Simulation summary

Crystal, Symmetry, System, Method, Remark, Result, lab value
LaLuAl₂O₆, I-42m, +1.2% biaxial strain in the (100) plane, PET-OMat-S (machine-learned potential), -, strain energy per atom 3.755 meV atom⁻¹; mean in-plane stress (negative in compression) 4.649 GPa, -
CaSnMoO₆, P312, -, PBEsol, -, calculated minimum direct energy gap 2.199 eV, -
Al₅P₃Sb₂, R3m, -, MACE-MPA-0 (machine-learned potential), without LO-TO splitting, highest optical phonon frequency at Γ 426 cm^-1, -
Ga₂B₂N₃P, P3m1, -, PBE+D3(BJ), -, ΔHf -0.13 eV atom⁻¹, -
monoclinic Ag₃VO₄, -, -, r²SCAN, -, shortest Ag nearest-neighbour distance 2.158 Å, -
HfGe₂NbO₈, C222, -1.2% uniaxial strain along [010], PET-OMat-S (machine-learned potential), -, strain energy per atom 0.847 meV atom⁻¹; uniaxial stress σ (positive in tension) -1.790 GPa, -
Fe₂Ni, C2/m, -, PBEsol, -, shortest Fe nearest-neighbour distance 2.447 Å; distance from iron to the furthest atom in its first coordination sphere 2.557 Å, -
SnO, -, 2D form, r²SCAN, -, a-axis lattice constant 3.773 Å; nearest-neighbor distance averaged over all atoms 2.220 Å; thickness d from the bottommost to the topmost atom 2.342 Å; shortest O nearest-neighbour distance 2.220 Å; distance from oxygen to the furthest atom in its first coordination sphere 2.220 Å, -
SbF₃, Fm-3m, -, MS2, -, calculated energy gap 3.70 eV, SbF3 (Ama2): optical gap 4.3 eV (UV-vis-NIR absorption edge)
ZrHfSi₂, Pmmm, -, PBE, -, density ρ 7.525 g/cm^3; nearest-neighbor distance averaged over all atoms 2.733 Å; a-axis lattice constant 3.819 Å; unit-cell edge length b 3.912 Å; lattice constant c 4.813 Å; mean distance d_avg of the 12 nearest atoms from the Hf site 2.969 Å, -
SbB₇P₈, P-6m2, -, LDA, -, density of electronic states g(E) within roughly 0.4 eV on either side of the Fermi level 0.202 states/eV per atom, -
Sr2Pb2As3Cl3, Cm, -, MACE-MPA-0 (machine-learned potential), -, cell volume per atom 30.4 Å³/atom, -
SnGe, P6₃/mmc, -, PBE, doubtful: it includes the strain energy of another functional's geometry, ΔE (vs. I-4m2 phase) 32.53 meV atom⁻¹, -
ZrSnS₂Se₂, Pm, -, PBE+D3(BJ), -, calculated energy gap 0.00 eV, -
In₂GaSb₂As, Imm2, -, LDA, doubtful, Hill-averaged shear modulus GH 25.62 GPa; aggregate Young's modulus Y (VRH) 66.15 GPa; Hill-averaged Poisson ratio 0.291; calculated Vickers hardness (empirical relation) 3.868 GPa; longitudinal sound velocity vl (polycrystalline) 3.904 km/s; transverse elastic wave velocity in the polycrystal 2.119 km/s, -
Mg₃SSe₂, Imm2, -, LDA, -, calculated minimum direct energy gap 2.446 eV, -
MgZnCd₂F₈, Immm, -, PBEsol, -, ΔHf -2.52 eV atom⁻¹, -
wurtzite BP, P63mc, -, RPBE, -, calculated minimum direct energy gap 2.748 eV, "BP (F-43m): smallest direct gap 4.25 eV (film, photo- and electroreflectance)"
Nb5Ge3, I4/mcm, -3% biaxial strain in the (110) plane, PBE, -, cell volume per atom 16.3 Å³/atom, -
GaBS2, P-6m2, -1.2% biaxial strain in the (0001) plane, rev-vdW-DF2, -, a-axis lattice constant 3.247 Å; lattice constant c 14.82 Å; density ρ 3.550 g/cm^3; nearest-neighbor distance averaged over all atoms 2.072 Å; shortest S nearest-neighbour distance 2.048 Å; distance from sulfur to the furthest atom in its first coordination sphere 2.258 Å, -
Ca₂TiRuO₆, I4/m, -, PBE+rVV10L, -, density of electronic states g(E) within roughly 0.2 eV on either side of the Fermi level 0.248 states/eV per atom; spin polarisation near the Fermi level -93.47 %; largest single-site spin moment (m_max) 1.384 μ_B, -
GeSi2, Imm2, -, r²SCAN, -, calculated minimum direct energy gap 1.283 eV, -
Sn₂SSe₃, -, 2D form, PBEsol, doubtful, effective mass of electrons 0.33 m_e, -
Y3CF5, P-62m, -, HSE06@PBE, -, calculated minimum direct energy gap 2.269 eV, -
Mg10TlIn, C2, -, PET-MAD-S 1.6 (machine-learned potential), -, cell volume per atom 22.7 Å³/atom, -
MnFe, P4/mmm, -, PBE+rVV10L, doubtful, ab-plane ρ × λ 4.263 10⁻¹⁶ Ω m²; c-axis resistivity scaling figure of merit (ρ0λ) 4.507 10⁻¹⁶ Ω m², -
ScInN2, R-3m, +2% biaxial strain in the (0001) plane, MACE-MPA-0 (machine-learned potential), without LO-TO splitting, highest optical phonon frequency at Γ 469 cm^-1, -
SiGe, R-3m, -2% uniaxial strain along [11-20], PBEsol, -, strain energy per atom 3.993 meV atom⁻¹; uniaxial stress σ (positive in tension) -2.986 GPa, -
hcp Cd, P63/mmc, -, PBEsol, -, a-axis lattice constant 2.966 Å; lattice constant c 5.512 Å; density ρ 8.892 g/cm^3; nearest-neighbor distance averaged over all atoms 2.966 Å; shortest Cd nearest-neighbour distance 2.966 Å; distance from cadmium to the furthest atom in its first coordination sphere 3.245 Å, "a = 2.98, c = 5.62 Å (hexagonal), density 8.65 g/cm³ (distorted hexagonal)"
MgZn7O8, P3m1, -2% biaxial strain in the (0001) plane, PBEsol, -, hole eff. mass (directional harmonic avg.) 0.572 m_e; strain energy per atom 6.761 meV atom⁻¹; mean in-plane stress (negative in compression) -4.433 GPa, -
TaW₆, Fmmm, -2% biaxial strain in the (010) plane, PBE, -, cell volume per atom 16.0 Å³/atom, -
SnCdGe2N4, Cm, -, vdW-DF, doubtful: the gap is so narrow that the bands may be inverted, hole eff. mass (directional harmonic avg.) 0.855 m_e, -